1. monoclinic gallium aluminum indium oxide (Ga2AlInO6) (Pm, no. 6), m/n superlattice, m = 2, n = 2: SevenNet-l3i5 (machine-learned potential) bulk modulus B 142 GPa
2. triclinic CoCuAs2P2 (P-1, no. 2), m/n superlattice, m = 2, n = 2: SCAN (remark: doubtful: it includes the strain energy of another functional's geometry) formation energy per atom -0.15 eV per atom
3. monoclinic OsAsP (P2/m, no. 10), m/n superlattice, m = 1, n = 1: PBEsol (remark: doubtful) orientationally averaged electronic relative permittivity εr,∞ 19.08, isotropically averaged refractive index n(λ → ∞) 4.368
4. CrPI, free-standing 2D crystal: rSCAN (remark: doubtful: it includes the strain energy of another functional's geometry) formation energy per atom 0.01 eV per atom
5. hexagonal In (P63/mmc, no. 194): MS2 calculated bandgap energy 0.00 eV; vs experimental value: In (I4/mmm): band gap = 0 eV (a metal, no gap)
6. orthorhombic hafnium zirconium titanium germanide (HfZrTi2Ge4) (Pmm2, no. 25), m/n superlattice, m = 1, n = 1: WC D(E) averaged from about 0.4 eV below to about 0.4 eV above EF 0.539 states/eV per atom
7. tetragonal gallium aluminum indium phosphide (Ga2AlInP4) (P-42m, no. 111), m/n superlattice, m = 1, n = 1: PW91 calculated bandgap energy 1.30 eV
8. orthorhombic BaSrZrSnO6 (Pmm2, no. 25), m/n superlattice, m = 2, n = 2: MACE-MPA-0+D3(BJ) (machine-learned potential) V/N 14.4 Å3/atom
9. CuAu-ordered Al0.5Ga0.5N, m/n superlattice, m = 1, n = 1: r²SCAN ρ 4.754 g/cm^3, mean nearest-neighbor separation 1.906 Å, a-axis lattice constant 3.138 Å, cell parameter along the c axis 4.423 Å, mean separation ⟨d⟩ between aluminum and its 4 closest neighbors 1.892 Å, mean separation ⟨d⟩ between gallium and its 4 closest neighbors 1.948 Å
10. tetragonal NbMo3 intermetallic (P4/mmm, no. 123): r²SCAN formation energy per atom -0.07 eV per atom
11. trigonal TaNbSi2C4 (P3m1, no. 156), m/n superlattice, m = 1, n = 1: PBEsol V/N 12.1 Å3/atom
12. Bi2SSe2, sheet, two layers, parallel, Se over Se: HSE06+D3(BJ) calculated bandgap energy 1.22 eV
13. monoclinic TiTaWVC2 (Pm, no. 6), m/n superlattice, m = 2, n = 2: PET-MAD-S 1.6 (machine-learned potential) formation energy per atom -0.57 eV per atom
14. orthorhombic In2AlAs2Sb (Imm2, no. 44): PET-OMat-S (machine-learned potential) formation energy per atom -0.22 eV per atom
15. orthorhombic tungsten gallium boride (WGaB) (Cmcm, no. 63): PBE V/N 11.9 Å3/atom
16. tetragonal TaNbO4F2 (P4/mmm, no. 123), m/n superlattice, m = 1, n = 1: PBEsol formation energy per atom -2.86 eV per atom